First-principles data

PBE0 gives ordered AlAs$_{0.5}$Sb$_{0.5}$ (R3m) a theoretical VBM–CBM gap of 1.7 eV.
PBE+rVV10L gives TaVSe$_4$ (P-6m2) (biaxially strained by +0.8% in the (0001) plane) a theoretical VBM–CBM gap of 0.0 eV.
Experimentally, PbSe (Fm-3m) has a band gap of 0.27 eV (powder, diffuse reflectance). vdW-DF-cx gives PbSe (Cmcm) a theoretical VBM–CBM gap of 0.7 eV.
PBE0@PBE gives Cd$_2$ZnF$_2$Br$_4$ (Pmmm) a theoretical VBM–CBM gap of 3.6 eV.
r²SCAN gives GaPtLi$_2$ (F-43m) (+3% (110) biaxial strain, out-of-plane dimension fixed) a theoretical VBM–CBM gap of 0.0 eV.
Experimentally, SnO2 (rutile, P42/mnm) has a band gap of 3.7 eV (0 K). PBEsol gives anatase-type SnO$_2$ (I4$_1$/amd) a theoretical VBM–CBM gap of 1.6 eV.
Measurements on Ta2Cd2O7 (Fd-3m) find a band gap of 3.35 eV. PBEsol gives pyrochlore Ta$_2$Cd$_2$O$_7$ a theoretical VBM–CBM gap of 2.0 eV.
PBEsol predicts that ordered Ge$_{0.875}$Si$_{0.125}$ (P3m1) (remark: doubtful: the gap is so narrow that the bands may be crossed or inverted) has a theoretical VBM–CBM gap of 0.0 eV.
LDA predicts that In6WO12 (R-3) has a theoretical VBM–CBM gap of 2.1 eV.
mBJ gives ordered Ge$_{0.5}$Si$_{0.5}$O$_2$ (C2) (biaxially strained by +1.5% in the (001) plane) a theoretical VBM–CBM gap of 6.3 eV.
GW (G0W0@LDA) predicts that ZrPbS$_3$ (P4mm) has a theoretical VBM–CBM gap of 2.1 eV.
LAK gives InSbSeTe2 (Imm2) a theoretical VBM–CBM gap of 0.0 eV.
When InP (P63mc) is measured, the band gap is 1.42 eV (nanostructure, 300 K, photoluminescence). GW (G0W0@PBEsol) predicts that wurtzite InP (P63mc) (-0.8% uniaxial strain along [1-100]) has a theoretical VBM–CBM gap of 1.2 eV.
revTPSS predicts that BiMgRb (P4/nmm) has a theoretical VBM–CBM gap of 0.5 eV.
HSE06 predicts that ordered Zr$_{0.5}$Hf$_{0.5}$O$_2$ (P4/mmm) has a theoretical VBM–CBM gap of 5.0 eV.
Experimentally, BaHf0.5Ti0.5O3 (alloy, amorphous) has an optical gap of 4.6 eV (film, direct allowed transition fit, spectroscopic ellipsometry). revPBE predicts that ordered BaHf$_{0.5}$Ti$_{0.5}$O$_3$ (P4/mmm) (under 1.5 GPa pressure) has a theoretical VBM–CBM gap of 1.8 eV.
vdW-DF2 gives Cu$_6$RhIr (P-6m2) a theoretical VBM–CBM gap of 0.0 eV.
revPBE gives V$_3$ScAs$_5$ (P-62m) (under 6 GPa pressure) a theoretical VBM–CBM gap of 0.0 eV.
rev-vdW-DF2 predicts that ordered AlP$_{0.5}$Sb$_{0.5}$ (P-4m2) (+2.4% axial strain in the [100] direction) has a theoretical VBM–CBM gap of 0.5 eV.
PBE0@PBE predicts that GaPb$_2$SbO$_6$ (P4/mmm) (biaxially strained by +2% in the (100) plane) has a theoretical VBM–CBM gap of 2.4 eV.
revPBE predicts that Sn$_5$MgO$_6$ (P4mm) has a theoretical VBM–CBM gap of 0.6 eV.
Measurements on Al (Fm-3m) find a band gap of 0 eV (a metal, no gap). PBE predicts that Al (initial structure: fcc) has a theoretical VBM–CBM gap of 0.0 eV.
revPBE predicts that ordered LiTa$_{0.5}$Nb$_{0.5}$O$_3$ (R3) (ordered R3 structure with 25% unlike-atom pairs) has a theoretical VBM–CBM gap of 4.1 eV.
When BiOBr (P4/nmm) is measured, the band gap is 2.64 eV (PbFCl type). WC predicts that tetragonal BiOBr (P4/nmm) has a theoretical VBM–CBM gap of 2.1 eV.